Computed values

At the DFT (r2SCAN) level, Pd3In7 (Im-3m) shows an a-axis length of 9.515 Å, a D_calc of 8.659 g/cc, a mean NN distance of 2.793 Å, a shortest center-to-vertex distance in the Pd coordination polyhedron of 2.783 Å and a longest Pd bond length in the first coordination shell of 2.889 Å. Experiment gives Pd3In7 (Im-3m) a = 9.432 Å (single crystal, single-crystal X-ray diffraction).
At the HSEsol level, GdIn4 (P21/m) shows a density of states within about 0.2 eV of the Fermi energy of 0.336 states/eV per atom, a spin polarization near the Fermi level of -6.65 % and a largest on-site spin moment of 7.231 Bohr magnetons.
According to DFT (LDA), B2Mn (P6/mmm) has a density of states within about 0.4 eV of the Fermi energy of 0.318 states/eV per atom and a largest on-site spin moment of 1.998 Bohr magnetons. In the lab, it shows an ordered moment of 2.6 μB (for Mn, 77 K).
According to evGW0@r²SCAN, Pb3S2Te (P-3m1) has a calculated band gap E_g of 0.84 eV.